{"formula": "Ag₃P (silver(I) phosphide)", "sg": "Pmm2, No. 25", "xc": "PBEsol", "theoretical bandgap [eV]": 0.00}
{"formula": "K₃Cl₂Br", "sg": "P6̄m2, No. 187", "case": "P6̄m2 site ordering, fraction of unlike pairs = 38%", "xc": "LDA", "theoretical bandgap [eV]": 4.04}
{"formula": "Al₃InP₄", "sg": "P4̄3m, No. 215", "xc": "PBEsol", "theoretical bandgap [eV]": 1.64}
{"formula": "SnSi7C8", "sg": "Cm", "case": "-4.5% uniaxial strain along [001]", "xc": "PBE0@PBE", "theoretical bandgap [eV]": 2.87}
{"formula": "Pb₂SSe", "case": "two-dimensional (2D) nanosheet, uniaxial strain of -1% in the sheet plane, transverse to the shortest primitive vector", "xc": "r2SCAN", "theoretical bandgap [eV]": 1.83}
{"formula": "MgCd₂S₂Se", "sg": "P3m1, No. 156", "xc": "PBEsol", "theoretical bandgap [eV]": 1.37}
{"formula": "MoO₃ (molybdic anhydride)", "sg": "Cmcm, No. 63", "case": "at 4 GPa", "xc": "LDA (VWN)", "theoretical bandgap [eV]": 0.00, "experiment": "MoO3 (orthorhombic alpha-MoO3, Pnma) at ambient pressure: band gap 3.2 eV"}
{"formula": "MoSeTe", "sg": "P6̄m2, No. 187", "case": "-2% (0001) biaxial strain", "xc": "HSE06@PBE", "theoretical bandgap [eV]": 0.92}